Task: estimate the MEAM (force field) result for 4H-elemental silver [P63/mmc, no. 194].
Answer: cell volume per atom 16.9 Å^3/atom
In experiments on it, the volume is 18.04 Å³/atom (diffraction).

Task: estimate the PET-OMat-S (machine-learned potential) result for SnSi2CGe2 [Imm2].
Answer: cell volume per atom 19.7 Å^3/atom

Task: estimate the DFT-PBE result for monoclinic InAlSTe [C2, no. 5].
Answer: cell volume per atom 30.0 Å^3/atom

Task: estimate the DFT (LDA) result for monoclinic Hg4TiGeSe8 [C2, no. 5].
Answer: cell volume per atom 25.4 Å^3/atom

Q: What does DFT-PBEsol give for beta-BaZn2P2?
A: The cell volume per atom is 20.4 Å^3/atom.
Experiment gives BaZn2P2 (I4/mmm) a volume of 21.37 Å³/atom (diffraction).

Task: estimate the DFT-PBEsol result for spinel LiTi2S4.
Answer: cell volume per atom 18.1 Å^3/atom

Q: What does MACE-MPA-0 (machine-learned potential) give for RhNiAs [P4/nmm]?
A: The cell volume per atom is 13.4 Å^3/atom.
When it is measured, the volume is 13.05 Å³/atom (diffraction).

Q: What does MACE-MPA-0 (machine-learned potential) give for ZrTi2N3 [P2/m]?
A: The cell volume per atom is 10.6 Å^3/atom.

Q: What does DFT-PBEsol give for trigonal TiMoN2 [P-3m1, no. 164]?
A: The cell volume per atom is 9.6 Å^3/atom.

Task: estimate the DFT-PBEsol result for rhombohedral Cd2TiSnO6 [R3, no. 146].
Answer: cell volume per atom 12.4 Å^3/atom

Q: What does PET-OMAD-S (machine-learned potential) give for triclinic In3Al3P5As [P1, no. 1]?
A: The cell volume per atom is 23.2 Å^3/atom.

Q: What does GFN1-xTB (tight binding) give for orthorhombic Al4P3As [Amm2, no. 38]?
A: The cell volume per atom is 21.4 Å^3/atom.

Q: What does DFT-PBEsol give for niobium metal (Nb)?
A: The cell volume per atom is 17.5 Å^3/atom.
Experiment gives Nb (Im-3m) a volume of 18.07 Å³/atom (diffraction).

Task: estimate the MACE-MPA-0 (machine-learned potential) result for monoclinic La2YLuO6 [Cm, no. 8].
Answer: cell volume per atom 14.9 Å^3/atom

Q: What does DFT-PBE give for tetragonal titania (TiO2) [P42/nmc, no. 137]?
A: The cell volume per atom is 10.2 Å^3/atom.
In the lab, TiO2 (P42/mnm) shows a volume of 10.39 Å³/atom (diffraction).

Q: What does SevenNet-0 (machine-learned potential) give for tetragonal Sn2AsP [P4/mmm, no. 123]?
A: The cell volume per atom is 23.1 Å^3/atom.

Q: What does PBE+D3(BJ) give for monoclinic Bi4SeTe5 [P2/m, no. 10]?
A: The cell volume per atom is 32.8 Å^3/atom.

Task: estimate the DFT-PBEsol result for AuCu3-type ScIn3.
Answer: cell volume per atom 22.1 Å^3/atom
In experiments on it, the volume is 22.18 Å³/atom (diffraction).

Task: estimate the DFT-r2SCAN result for rock-salt InP [Fm-3m].
Answer: cell volume per atom 20.7 Å^3/atom
Experiment gives InP (F-43m) a volume of 25.03 Å³/atom (diffraction).

Task: estimate the GFN1-xTB (tight binding) result for GeC3Si12 [Pm].
Answer: cell volume per atom 18.1 Å^3/atom

Q: What does PET-OMAD-S (machine-learned potential) give for cubic Cd3ZnTe4 [P-43m, no. 215]?
A: The cell volume per atom is 32.6 Å^3/atom.

Task: estimate the DFT-PBE result for theta-Al2O3 [C2/m].
Answer: cell volume per atom 9.7 Å^3/atom
When Al2O3 (C2/m) is measured, the volume is 9.37 Å³/atom (diffraction).

Q: What does r2SCAN+D3(BJ) give for monoclinic Hf2ZrS4Te2 [C2/m, no. 12]?
A: The cell volume per atom is 26.2 Å^3/atom.

Q: What does PET-OMat-S (machine-learned potential) give for monoclinic TaNbC2 [C2/m, no. 12]?
A: The cell volume per atom is 11.3 Å^3/atom.

Q: What does DFT-PBEsol give for β-platinum diiodide?
A: The cell volume per atom is 31.8 Å^3/atom.

Task: estimate the DFT-r2SCAN result for trigonal TaMoCN [P3m1, no. 156].
Answer: cell volume per atom 10.7 Å^3/atom

Task: estimate the DFT-PBEsol result for tetragonal SrCo2P2 [I4/mmm, no. 139].
Answer: cell volume per atom 15.9 Å^3/atom
As measured, SrCo2P2 (I4/mmm) has a volume of 16.71 Å³/atom (diffraction).

Task: estimate the DFT-PBEsol result for trigonal InGaAs2 [P3m1, no. 156].
Answer: cell volume per atom 25.4 Å^3/atom

Task: estimate the SevenNet-l3i5 (machine-learned potential) result for orthorhombic Ag2Cd [Immm, no. 71].
Answer: cell volume per atom 19.0 Å^3/atom

Task: estimate the DFT (LDA) result for GaAlP2 [P-4m2].
Answer: cell volume per atom 19.9 Å^3/atom

Q: What does PET-OMat-S (machine-learned potential) give for trigonal Cd3Se2Te [P3m1, no. 156]?
A: The cell volume per atom is 32.0 Å^3/atom.

Task: estimate the DFT (LDA) result for orthorhombic GeSc2SeTe3 [Imm2, no. 44].
Answer: cell volume per atom 26.1 Å^3/atom